Computed values

| Crystal | Space group | Case | Theory | Remark | Result | observed |
|---|---|---|---|---|---|---|
| Cs2La2Ti3O10 | I4/mmm | - | r2SCAN+U | - | formation energy from the elements -3.29 eV per atom | - |
| NiSeS | Pmn2₁ | (001) surface | r2SCAN+rVV10 | may be polar | surface formation energy 0.75 J m-2 | - |
| SnTe | Pnma | scheme: MBD-FI, parts: layers | HSE06+TS (on r2SCAN+rVV10's structures) | - | HSE06+TS exfoliation energy 28.7 meV Å⁻² | - |
| Ca₂₄Mg₇PdO₃₂ | C2/m | - | PBE0 | - | formation energy from the elements -2.81 eV per atom | - |
| Mn₃Pd₆Pb | P4/mmm | - | DFT-r2SCAN | - | V/N 15.6 Å3/atom | - |
| Zr₂MnFeSi₂ | Pmc2₁ | - | DFT-r2SCAN | - | average energy of a set of vacancies 2.56 eV | - |
| AgPb₂Nb₃O₁₀ | P3m1 | - | DFT-r2SCAN | - | V/N 13.9 Å3/atom | - |
| monoclinic GaTe | - | - | r2SCAN+rVV10 | - | ρ 5.38 g/cc; formation energy ΔE_cp relative to the most competing phases -87 meV/atom; cohesive energy per atom 3.18 eV per atom | density 5.44 g/cm³ (monoclinic) |
| ScHf₃ZrC₂N₃ | Cmmm | - | DFT-r2SCAN | - | formation energy from the elements -1.70 eV per atom | - |
| MgZn₂O₃ | P6₃mc | - | DFT-r2SCAN | - | calculated band gap 1.88 eV | MgZn2O3 (alloy, P63mc): band gap 3.99 eV (film, optical transmission) |
| MgSiN₂ | Pmc2₁ | - | HSE06 with spin-orbit coupling where it matters, at 300 K | - | m*_DOS,e (HSE06) 0.39 m0 | - |
| Ta₈Cu₇Hg₂ | I4/mmm | - | DFT-r2SCAN | - | V/N 15.7 Å3/atom | - |
| CuTe | R3̄m | (0001) surface | r2SCAN+D4 | - | surface formation energy 0.04 J m-2 | - |
| Na₂LiSb | P6₃/mmc | start: r²SCAN | G0W0@r2SCAN | - | lowest direct r2SCAN+G0W0 bandgap 1.87 eV; direct QP gap minus fundamental QP gap (G_0W_0 from r2SCAN) 0.00 eV | - |
| VBO₄ | P2₁ | - | DFT-r2SCAN | - | V/N 14.0 Å3/atom | - |
| Mg₃Zn₁₅Ge₂F₄₀ | P1 | - | DFT-r2SCAN | - | STH binding energy 1.75 eV; single-particle level of the hole polaron measured from the VBM 3.30 eV | - |
| LiY₂AgTe₄ | P4̄ | (110) surface | r2SCAN+rVV10 | - | surface formation energy 0.60 J m-2 | - |
| UO2(SO4) | P-1 | - | DFT-HSE06 | - | calculated direct band gap 4.24 eV | - |
| BiCu₁₅MgZn₈Ge₇S₃₂ | P1 | spin polarization neglected | r2SCANh | - | ρ 4.42 g/cc | - |
| SrCaLaIn5As6 | P3m1 | (11-20) surface | RPBE | - | DFT (RPBE) adsorption energy for N* 0.30 eV | - |
| W₄Ni₆Pd₅ | Immm | (001) surface, spin polarization neglected | DFT-r2SCAN | - | E_vac − E_F 4.59 eV | - |
| K₂MnBAsO₆ | P2₁ | - | r2SCAN+U | - | highest magnetic moment on any atom 4.08 Bohr magnetons; saturation magnetic polarisation J_s 0.00 T; energy of the lowest non-ferromagnetic order relative to the ferromagnetic state -3 meV per magnetic atom | - |
| Ag₄₈PbS₂₃ | Amm2 | - | r2SCANh | - | ρ 6.76 g/cc | - |
| Be₉C₃N₂ | Immm | - | DFT-HSE06 | - | calculated direct band gap 2.61 eV | - |
| Mg₃In₄N₆ | P3̄m1 | - | DFT-HSE06 | - | calculated direct band gap 0.11 eV | - |
| Bi₁₅Te₂₂ | Cm | - | r2SCAN+rVV10 | - | shear elastic modulus 7 GPa; Young's modulus E 18 GPa | - |
| HfTaBC | Cmcm | (101) surface | DFT-r2SCAN | - | surface formation energy 2.39 J m-2 | - |
| rhombohedral LaWN₃ | - | - | DFT-HSE06 | - | calculated band gap 2.08 eV | band gap 1.2 eV (powder) |
| Al | P4132 | - | DFT-r2SCAN | - | ρ 2.72 g/cc; formation energy ΔE_cp relative to the most competing phases 77 meV/atom; cohesive energy per atom 3.52 eV per atom; total DOS at the Fermi energy 0.39 per eV per atom | Al (Fm-3m): density 2707 kg/m³ (293 K, 99.5% pure), cohesive energy 330 kJ/mol |
| MgZn₂Be₃Te₆ | C2 | - | r2SCAN+rVV10 | - | ρ 5.07 g/cc; formation energy ΔE_cp relative to the most competing phases 22 meV/atom; cohesive energy per atom 3.21 eV per atom | - |
| Zr₃₅TaReAl₁₇C₁₈ | P3m1 | - | DFT-r2SCAN | - | ρ 5.69 g/cc; formation energy ΔE_cp relative to the most competing phases 82 meV/atom; cohesive energy per atom 6.44 eV per atom; total DOS at the Fermi energy 0.39 per eV per atom | - |
| Rb₂LiTaO₄ | C222₁ | - | DFT-r2SCAN | - | net magnetic moment μ 0.00 μB per atom | - |